Calculated properties

LiCuS (R-3m)
functional: r2SCAN+D4
calculated energy band gap: 1.6 eV
measured: LiCuS (phase not stated): optical gap 2.5 eV (forbidden direct transition assumed, sputtered film, optical transmission and reflection)

CoBO3 (Ama2)
functional: DFT-HSE06
calculated energy band gap: 2.7 eV

NdY2Ta3O12 (C2/c)
functional: DFT-HSE06
remark: 4f levels left out
calculated energy band gap: 5.7 eV

Zn2NiTi3O9 (P-3)
functional: DFT-HSE06
calculated energy band gap: 4.3 eV

Sn2TeSe (R3m)
functional: DFT-HSE06
calculated energy band gap: 0.2 eV

K3As4OBr2Cl4F7 (P1)
functional: DFT-HSE06
calculated energy band gap: 4.6 eV

AlB2-type LuB2 (P6/mmm)
functional: DFT-r2SCAN
calculated energy band gap: 0.0 eV

NaGaI4 (I-4)
functional: DFT-HSE06
calculated energy band gap: 4.1 eV

LaOTe2 (Cmcm)
functional: r2SCAN+rVV10
calculated energy band gap: 0.0 eV

Cu2BeO2 (I4/mmm)
functional: DD-r2SCANH with spin-orbit coupling
calculated energy band gap: 3.0 eV

K8Ba4Y4Se11SI3Br (P21/m)
functional: DFT-HSE06
calculated energy band gap: 2.7 eV

HfOS (Pnma)
functional: DFT-HSE06
calculated energy band gap: 3.4 eV

Ag2ZrV5Te8 (P-1)
functional: DFT-HSE06
calculated energy band gap: 1.3 eV

indium β-alumina (InAl11O17)
functional: DFT-r2SCAN
calculated energy band gap: 4.0 eV

Li2C9Br (P-3m1)
functional: DFT-r2SCAN
calculated energy band gap: 0.0 eV

K2ZnI4 (P21)
functional: G0W0 with spin-orbit coupling
calculated energy band gap: 5.2 eV

RhPS (Pbca)
functional: DFT-HSE06
calculated energy band gap: 2.0 eV

K2PbUO6 (Fm-3m)
functional: DFT-HSE06
calculated energy band gap: 3.2 eV

AcTiO3 (I4/mcm)
functional: DFT-r2SCAN
calculated energy band gap: 0.0 eV

CdAu2SnS4 (P-1)
functional: HSEsol
calculated energy band gap: 1.4 eV

HfNbBi2 (Pmma), no spin
functional: r2SCAN+D4
calculated energy band gap: 0.0 eV

MoTeSe (P63mc)
functional: DFT-HSE06
calculated energy band gap: 1.1 eV

PbYBiZrO6 (P-1)
functional: r2SCAN+rVV10
calculated energy band gap: 2.6 eV

LiW3O5N (Cmc21)
functional: r2SCAN+U
calculated energy band gap: 1.1 eV

AgCd3 (P63/mmc)
functional: DFT-r2SCAN
calculated energy band gap: 0.0 eV

AgAlSi2As4 (I-4)
functional: DFT-r2SCAN
calculated energy band gap: 1.1 eV

Al2SiO5 (I41/amd)
functional: DFT-HSE06
calculated energy band gap: 7.5 eV
measured: Al2SiO5 (Pnma): band gap 9.1 eV (single crystal, XPS valence edge plus core-level electron energy loss onset)

GaAlO3 (Pna21)
functional: DFT-HSE06
calculated energy band gap: 5.5 eV
measured: GaAlO3 (alloy, R-3c): band gap 6.45 eV (film, XPS energy-loss onset)

W3Ge2 (I4/mmm)
functional: DFT-PBEsol
calculated energy band gap: 0.0 eV

ZrV2O7 (R-3)
functional: DD-RSH-CAM with spin-orbit coupling
calculated energy band gap: 6.2 eV
measured: ZrV2O7 (Pa-3): optical gap 2.05 eV (ceramic, 298 K, UV-vis absorption)

Bi3Sb (R3m)
functional: rev-vdW-DF2
calculated energy band gap: 0.0 eV

Cs6Rb2HfSnO8 (P21), start: r²SCAN
functional: GW (G0W0 from r2SCAN)
calculated energy band gap: 4.8 eV